DFT-PBEsol run on SnGe9 (Imm2) (remark: doubtful) finished: electronic DOS in a window of about ±0.2 eV centered on the Fermi energy = 0.030 states/eV per atom
DFT-r2SCAN run on B2 IrAl (remark: doubtful) finished: electronic DOS in a window of about ±0.2 eV centered on the Fermi energy = 0.207 states/eV per atom, Fermi velocity averaged over the Fermi surface = 4.198 10⁵ m/s
DFT-PBE run on hexagonal close-packed rhenium, +1.6% strain along [1-100], no Poisson relaxation finished: electronic DOS in a window of about ±0.2 eV centered on the Fermi energy = 0.852 states/eV per atom, strain energy = 6.393 meV/atom, σ (uniaxial, tension positive) = 9.140 GPa
DFT-PBE run on cubic iron palladium (FePd) (Pm-3m) (remark: not the ground state) finished: electronic DOS in a window of about ±0.2 eV centered on the Fermi energy = 1.415 states/eV per atom, Fermi velocity averaged over the Fermi surface = 2.769 10⁵ m/s, spin polarisation in the vicinity of the Fermi level = -84.65 %, largest on-site spin moment = 3.090 μ_B, E − E(CuPt-type) = 47.37 meV/atom [measured: FePd (P4/mmm): ordered moment 3.01 μB (for Fe, extrapolated from room temperature to 0 K, by neutron diffraction)]
DFT-PBE run on Sr3Cd (Fm-3m) finished: electronic DOS in a window of about ±0.2 eV centered on the Fermi energy = 0.998 states/eV per atom, Fermi velocity averaged over the Fermi surface = 2.798 10⁵ m/s
revPBE run on fcc gold finished: electronic DOS in a window of about ±0.2 eV centered on the Fermi energy = 0.295 states/eV per atom, Fermi velocity averaged over the Fermi surface = 13.26 10⁵ m/s
DFT-r2SCAN run on trigonal Zr5TaC4 (P3m1) finished: electronic DOS in a window of about ±0.2 eV centered on the Fermi energy = 0.500 states/eV per atom
SCAN run on Sr2CuBiO6 (Fm-3m) finished: electronic DOS in a window of about ±0.2 eV centered on the Fermi energy = 0.239 states/eV per atom
WC run on AgAu2In (F-43m) finished: electronic DOS in a window of about ±0.2 eV centered on the Fermi energy = 0.272 states/eV per atom, Fermi velocity averaged over the Fermi surface = 13.11 10⁵ m/s
MS2 run on cubic LiPt7 (Fm-3m), +1.6% uniaxial deformation along [110] finished: electronic DOS in a window of about ±0.2 eV centered on the Fermi energy = 1.067 states/eV per atom
DFT-r2SCAN run on monoclinic ordered W0.25Mo0.75N (C2/m), -1.5% uniaxial deformation along [010] finished: electronic DOS in a window of about ±0.2 eV centered on the Fermi energy = 0.426 states/eV per atom, strain energy = 3.975 meV/atom, σ (uniaxial, tension positive) = -8.103 GPa
DFT-PBE run on Mo (Im-3m), +2.4% biaxial strain in the (001) plane finished: electronic DOS in a window of about ±0.2 eV centered on the Fermi energy = 0.653 states/eV per atom, Fermi velocity averaged over the Fermi surface = 7.470 10⁵ m/s, strain energy = 27.88 meV/atom, average in-plane stress (tensile positive) = 11.41 GPa
DFT-PBE run on Ga2AlN2Sb (P3m1) finished: electronic DOS in a window of about ±0.2 eV centered on the Fermi energy = 0.191 states/eV per atom, single-crystal elastic constant C11 = 181.6 GPa, single-crystal elastic constant C12 = 86.25 GPa, single-crystal elastic constant C13 = 1.93 GPa, single-crystal elastic constant C33 = 17.45 GPa, single-crystal elastic constant C44 = -5.08 GPa
DFT-PBEsol run on Na3N (P6/mmm), +1.12% shear strain between [0001] and [1-100] (remark: doubtful) finished: electronic DOS in a window of about ±0.2 eV centered on the Fermi energy = 0.102 states/eV per atom
DFT-PBE run on rhombohedral ordered Mg0.25Zn0.75Se (R-3m) (remark: doubtful) finished: electronic DOS in a window of about ±0.2 eV centered on the Fermi energy = 0.162 states/eV per atom
DFT-r2SCAN run on SrCuOS (Pm) finished: electronic DOS in a window of about ±0.2 eV centered on the Fermi energy = 0.321 states/eV per atom
DFT-PBEsol run on L10 NiFe finished: electronic DOS in a window of about ±0.2 eV centered on the Fermi energy = 0.640 states/eV per atom, Fermi velocity averaged over the Fermi surface = 4.585 10⁵ m/s, spin polarisation in the vicinity of the Fermi level = -30.36 %, largest on-site spin moment = 2.533 μ_B, E − E(CuPt-type) = -69.30 meV/atom [measured: Fe0.5Ni0.5 (alloy, Fm-3m): ordered moment 2.54 μB (single crystal, for Fe, 300 K, disordered, neutron scattering)]
PW91 run on rhombohedral PtCoOSe (R3m), +0.75% uniaxial deformation along [1-100] (remark: doubtful) finished: electronic DOS in a window of about ±0.2 eV centered on the Fermi energy = 0.490 states/eV per atom
RPBE run on hexagonal ordered Ge0.5Si0.5AlO3 (P-6m2), pressurized to 3 GPa finished: electronic DOS in a window of about ±0.2 eV centered on the Fermi energy = 0.168 states/eV per atom
DFT (LDA) run on beta-MoGe2 (I4/mmm), +1% biaxial strain in the (001) plane, other dimensions held finished: electronic DOS in a window of about ±0.2 eV centered on the Fermi energy = 0.250 states/eV per atom, Fermi velocity averaged over the Fermi surface = 3.908 10⁵ m/s
DFT (LDA) run on YV2CoH6 (Amm2) finished: electronic DOS in a window of about ±0.2 eV centered on the Fermi energy = 0.500 states/eV per atom, spin polarisation in the vicinity of the Fermi level = -6.49 %, largest on-site spin moment = 0.365 μ_B
r2SCAN+rVV10 run on hexagonal NbReS2Se2 (P-6m2) finished: electronic DOS in a window of about ±0.2 eV centered on the Fermi energy = 0.677 states/eV per atom
DFT-PBE run on Co2Ni2Ag (R-3m) finished: electronic DOS in a window of about ±0.2 eV centered on the Fermi energy = 1.226 states/eV per atom, spin polarisation in the vicinity of the Fermi level = -74.61 %, largest on-site spin moment = 1.695 μ_B
DFT-r2SCAN run on fluorite-type PtAl2 (Fm-3m) finished: electronic DOS in a window of about ±0.2 eV centered on the Fermi energy = 0.377 states/eV per atom, Fermi velocity averaged over the Fermi surface = 10.42 10⁵ m/s